| Formula | Space group | System | Theory | Remark | Result | experiment |
|---|---|---|---|---|---|---|
| Nb5Sb4 | #87 | - | r2SCAN, from the optical spectrum | - | plasma frequency ωp of the free electrons 2.72 eV | - |
| Ru3Sn7 | Im-3m | - | PBEsol, Reuss's bound at 300 K | - | PBEsol Reuss bulk modulus KR at 300 K 118.2 GPa | bulk modulus 118.1 GPa (powder, synchrotron X-ray diffraction in a diamond anvil cell below 8 GPa) |
| CsLi(N3)(OH) | #62 | - | DFT (r2SCAN) | - | cell volume per atom 16.1 Å³/atom | - |
| NaTlTeO3 | P31 | - | r2SCAN+rVV10 | - | cell volume per atom 17.6 Å³/atom | - |
| SrPd2 | #194 | - | r2SCAN, for the best-conducting or the mean polarisation | above a zero of ε1 at 0.40 eV that is too damped to count | lowest plasmon energy (best-conducting or mean polarization) 8.23 eV | - |
| CaRh6Si3B | #187 | - | DFT (r2SCAN) | - | calculated density 8.26 g cm⁻³; energy relative to the most stable decomposition products 113 meV per atom; atomization energy per atom 5.74 eV per atom; DOS at EF 0.39 per eV per atom | - |
| Bi2MoO6 | #42 | - | hybrid DFT (HSE06) | - | computed lowest direct bandgap 3.39 eV | - |
| SiO2 | I-4m2 | - | r2SCAN+rVV10 | - | lowest optical phonon frequency at Γ -17 cm^-1; highest phonon frequency at Γ with the non-analytical term correction 1247 cm^-1 | - |
| hexaindium heptasulfide | #11 | - | DFT (r2SCAN) | - | magnetization M 0.00 μ_B/atom | - |
| HoRu2P2 | #139 | - | DFT (PBEsol) | - | thermal pressure coefficient at 300 K (PBEsol) 4.48 MPa/K | - |
| KBaPS4 | Pnma | - | r2SCAN+rVV10 with independent particles and HSE06's gap | - | linear absorption coefficient at a wavelength of 589 nm 0.00 per μm | - |
| Sm2VO4(PO4) | C2/m | - | DFT (r2SCAN) | - | calculated density 5.29 g cm⁻³; energy relative to the most stable decomposition products 6 meV per atom | - |
| ScNiSn | #62 | - | DFT (r2SCAN) | - | cell volume per atom 18.0 Å³/atom | volume 18.03 Å³/atom (diffraction) |
| CsVWO6 | #70 | temperature: 300 | Boltzmann equation in r2SCAN | - | mean phonon Γ/ω at 300 K (r2SCAN BTE) 18.8 % | - |
| Pb3MgI8 | #166 | - | hybrid DFT (HSE06) | - | computed lowest direct bandgap 3.03 eV | - |
| lithium beryllium phosphate | #33 | - | hybrid DFT (HSE06) | - | computed band gap Eg 8.46 eV | - |